Calculated properties

When Ti<sub>2</sub>HgC<sub>2</sub> in P4mm (uniaxially strained by +1.5% along [110], zero transverse strain) is calculated with r2SCAN, the density of states N(E) averaged over approximately E<sub>F</sub> ± 0.2 eV is 0.278 states/eV per atom.
We ran LDA on MgCdTe<sub>2</sub> in P4/mmm ([001] axis strained uniaxially by -1%) and found that its density of states N(E) averaged over approximately E<sub>F</sub> ± 0.2 eV is 0.273 states/eV per atom, its ⟨v<sub>F</sub>⟩ is 4.781 10⁵ m/s, its elastic strain energy is 0.688 meV per atom and its σ (uniaxial, tension positive) is -0.913 GPa.
When rock-salt SnP in Fm-3m (-3% uniaxial strain along [001]) is calculated with MACE-MPA-0 (machine-learned potential), the cell volume per atom is 20.9 Å^3/atom.
When EuRu<sub>8</sub>Zn<sub>3</sub> in I4<sub>1</sub>/amd is calculated with PBE+U, the cell volume per atom is 15.8 Å^3/atom.
When Al<sub>4</sub>PN<sub>2</sub>Sb in P3m1 is calculated with SevenNet-0 (machine-learned potential), the G<sub>VRH</sub> is 22.02 GPa, the Young's modulus E in the Hill approximation is 60.22 GPa, the second-order elastic constant C<sub>11</sub> is 104.1 GPa, the second-order elastic constant C<sub>12</sub> is 46.32 GPa, the second-order elastic constant C<sub>13</sub> is 65.54 GPa and the second-order elastic constant C<sub>33</sub> is 131.2 GPa.
When Ba<sub>2</sub>ZrTiO<sub>6</sub> in Amm2 (under +3.38% shear between [010] and [100]) is calculated with HSE06, the calculated band gap E<sub>g</sub> is 4.18 eV. In the lab, unstrained Ba2ZrTiO6 (alloy, Pm-3m) shows a band gap of 3.3 eV (diffuse reflectance).
We ran PET-OMat-S (machine-learned potential) on ZnPtF<sub>6</sub> in R-3 ([11-20] axis strained uniaxially by -1%) and found that its cell volume per atom is 13.1 Å^3/atom. Experimentally, unstrained ZnPtF6 (R-3) has a volume of 12.37 Å³/atom (diffraction).
When InAl<sub>5</sub>As<sub>6</sub> in Pmm2 is calculated with PBEsol (remark: doubtful), the static relative permittivity is 12.3.
We ran PBE on FeNi<sub>2</sub>Ge in P4/mmm (under biaxial strain of +1% in the (001) plane) (remark: not the ground state) and found that its magnetic moment per atom is 0.61 Bohr magnetons per atom.
When Cs2PdI6 in I4/mmm, #139 (+1% biaxial strain in the (001) plane, other dimensions held) is calculated with PBEsol, the mean distance to the closest neighbouring atom is 2.975 Å, the minimum distance from I to its nearest neighbors is 2.632 Å and the maximum first-shell bond length around iodine is 3.038 Å.
We ran PBE on BaZrFe4P4 in C2/m (-1.6% biaxial strain in the (100) plane) and found that its calculated band gap E<sub>g</sub> is 0.00 eV.
We ran PBEsol on 10H-carborundum in P3m1 (under biaxial strain of +2.4% in the (0001) plane) and found that its lowest Γ-point phonon frequency excluding acoustic modes (imaginary reported as negative) is 89.65 1/cm and its average electronic part of the relative permittivity is 7.313. In the lab, unstrained SiC (phase not stated) shows an electronic permittivity of 6.7 (table mostly at 300 K).